cubic Cu2 Gd1 (No. 227)
functional: PBEsol
atomic volume: 16.5 Å³/atom

1T-VBr2
functional: LDA
remark: not the ground state
atomic volume: 23.5 Å³/atom

Au4Al3 (Fmmm)
functional: r2SCAN
atomic volume: 16.5 Å³/atom

In2GaAl2Sb5 (I-4m2)
functional: PET-OMAD-S+D3(BJ) (machine-learned potential)
atomic volume: 30.0 Å³/atom

monoclinic Au6 Bi3 In2 Sb1 (No. 6)
functional: r2SCAN
atomic volume: 24.3 Å³/atom

tetragonal Be1 Cd3 Te4 (No. 121)
functional: PBE0
atomic volume: 31.4 Å³/atom

Mg3YZn3 (P63/m)
functional: r2SCAN
atomic volume: 20.0 Å³/atom

trigonal Mg1 O3 Zn2 (No. 164)
functional: r2SCAN
atomic volume: 9.6 Å³/atom

orthorhombic Ag3 La2 Ni1 (No. 25)
functional: MACE-MPA-0 (machine-learned potential)
atomic volume: 24.0 Å³/atom

monoclinic Ca1 O4 Sb2 (No. 12)
functional: PBEsol
atomic volume: 16.0 Å³/atom

tetragonal Cu1 P1 Y1 (No. 109)
functional: MACE-MPA-0 (machine-learned potential)
atomic volume: 17.8 Å³/atom

orthorhombic Ga1 Te1 Y2 (No. 63)
functional: PBEsol
atomic volume: 25.5 Å³/atom

hexagonal Bi2 Ca1 In2 (No. 194)
functional: PET-OMAD-S (machine-learned potential)
atomic volume: 33.6 Å³/atom

orthorhombic Co1 Mn1 Ni5 Pd1 (No. 38)
functional: r2SCAN
atomic volume: 11.6 Å³/atom

Ca4CdHg3Ge4 (I-42m)
functional: PET-OMat-S (machine-learned potential)
atomic volume: 24.6 Å³/atom

tetragonal ordered TiMn4Al0.5Ga0.5 (No. 115)
functional: PBEsol
atomic volume: 11.9 Å³/atom

orthorhombic Co4 Cu1 Fe1 Pt6 (No. 25)
functional: MACE-MPA-0 (machine-learned potential)
atomic volume: 13.7 Å³/atom

orthorhombic Ag1 Cu4 Ni2 Pt1 (No. 25)
functional: EAM (force field)
atomic volume: 12.5 Å³/atom

normal spinel Mg2SnO4 (No. 227)
functional: PBEsol
atomic volume: 11.3 Å³/atom

W4RuIr3 (Fmm2)
functional: r2SCAN
atomic volume: 14.9 Å³/atom

Ru5Rh (Cm)
functional: PET-OMat-S (machine-learned potential)
atomic volume: 13.8 Å³/atom

Ti6SnGePt (P-6)
functional: HISS
atomic volume: 16.9 Å³/atom

orthorhombic ordered Cs0.5Na2.5As (No. 71)
functional: PBEsol
atomic volume: 32.5 Å³/atom

monoclinic Pt8 Sb1 (No. 12)
functional: PBEsol
atomic volume: 15.5 Å³/atom

monoclinic Ca2 Mo1 O5 (No. 5)
functional: PET-OMAD-S (machine-learned potential)
atomic volume: 14.8 Å³/atom

monoclinic Al4 Co1 (No. 12)
functional: PBEsol
atomic volume: 14.6 Å³/atom

monoclinic ordered Al2Te1.5S1.5 (No. 8)
functional: PBEsol
atomic volume: 27.2 Å³/atom

tetragonal Au1 Ba1 Mg2 Zn1 (No. 107)
functional: PET-OMat-S (machine-learned potential)
atomic volume: 26.1 Å³/atom

orthorhombic Ba1 Si1 Sr1 (No. 62)
functional: r2SCAN
atomic volume: 36.2 Å³/atom

tetragonal ordered Ba0.5Sr0.5GeN2 (No. 82)
functional: HSE06
atomic volume: 15.0 Å³/atom

rhombohedral Cu1 La1 S2 (No. 166)
functional: MACE-MPA-0 (machine-learned potential)
atomic volume: 30.3 Å³/atom
experimental value: Cu1 La1 S2 (P21/c): volume 20.70 Å³/atom (diffraction)

CrIr6Pd (P4/mmm)
functional: PET-OMat-S (machine-learned potential)
atomic volume: 14.2 Å³/atom